{"formula": "ThRu4As10P2", "sg": "Pmmm", "xc": "DFT-r2SCAN", "compression modulus [GPa]": 144}
{"formula": "rutile germanium oxide", "sg": "P42/mnm", "case": "temperature: 300", "experiment": "GeO2 (P42/mnm): thermal conductivity 52.9 W/(m K) (film, 1100 nm, along c, 300 K, time-domain thermoreflectance)", "xc": "r2SCAN+rVV10", "κ_L along c at 300 K (r2SCAN-BTE) [W m-1 K-1]": 65.02}
{"formula": "Ni2(SeO3)F2", "sg": "Pnma", "case": "temperature: 300", "xc": "Boltzmann equation in PET-OMat, on a structure that the potential relaxed and DFT didn't", "remark": "without scattering by spins", "isotropic average of the lattice thermal conductivity κ_l at 300 K from MLP-based BTE calculations [W m-1 K-1]": 5.35, "highest principal lattice thermal conductivity at 300 K from the Peierls–Boltzmann equation with a machine-learned force field [W m-1 K-1]": 5.93, "κ_L along the lowest-κ direction at 300 K (MLIP, BTE) [W m-1 K-1]": 4.72, "max/min LTC anisotropy at 300 K (MLIP-BTE)": 1.26, "average lattice thermal conductivity without isotope scattering at 300 K from the Boltzmann transport equation with a machine-learned interatomic potential [W m-1 K-1]": 5.41, "lattice thermal conductivity along the a axis at 300 K from the Boltzmann transport equation with a machine learning interatomic potential [W m-1 K-1]": 5.42}
{"formula": "alpha-ThSi2-type lanthanum disilicide", "xc": "anisotropic Eliashberg theory in r2SCAN", "superconducting transition temperature from anisotropic Eliashberg theory in r2SCAN, including any correction for spin-orbit coupling [K]": 1.9}
{"formula": "orthorhombic MgSiN2", "sg": "Pna21", "experiment": "band gap 5.6 eV (X-ray emission and absorption)", "xc": "DFT-HSE06", "computed bandgap energy [eV]": 5.56}
{"formula": "LiZrSe2", "sg": "I41/amd", "xc": "DFT-PBEsol", "volumetric mass density [g/cm³]": 5.54, "decomposition energy ΔE_d (compound minus competing phases) [meV per atom]": 67, "density of states at the Fermi level [per eV per atom]": 0.34}
{"formula": "Ni5Sb4Se", "sg": "P63/mmc", "xc": "DFT-r2SCAN", "net magnetic moment μ [μ_B/atom]": 0.00}
{"formula": "magnesium aluminum oxide spinel(1 0 0) slab", "sg": "Fd-3m", "experiment": "MgAl2O4 (spinel, Fd-3m): mean surface energy 1.8 J/m² (surface enthalpy, average over faces, derived indirectly, oxide melt solution calorimetry)", "xc": "DFT-r2SCAN", "surface energy σ [J/m2]": 1.41}
{"formula": "tungsten digermanide", "sg": "I4/mmm", "xc": "DFT-r2SCAN", "formation energy from the elements [eV/atom]": 0.13}
{"formula": "HgAsP", "sg": "P41212", "case": "temperature: 600, bands: hse06, carriers: holes, doping: 19", "xc": "strained cells' stresses (r2SCAN)", "P-wave modulus M as provided to AMSET [GPa]": 88}
{"formula": "CdAl2SiN4", "sg": "Pc", "xc": "r2SCAN+rVV10", "formation energy from the elements [eV/atom]": -1.18}
{"formula": "K3SrSi8", "sg": "P6/mmm", "xc": "DFT-r2SCAN", "formation energy from the elements [eV/atom]": -0.04}